Calculated properties

PBE+U predicts that ZrGeO4 (I-4m2) has a mean atomic volume of 13.1 Å³ per atom. Measurements on ZrGeO4 (I41/a) find a volume of 10.41 Å³/atom (diffraction).

PBE+U predicts that Ir2VO6 (P42/mnm) has a mean atomic volume of 10.8 Å³ per atom.

PBE+D3 predicts that GaAl3Sr (Cmme) has a mean atomic volume of 22.0 Å³ per atom.

SCAN gives B5P3As2 (R3m) (ε_biax = +2% in the (0001) plane) a mean atomic volume of 12.8 Å³ per atom.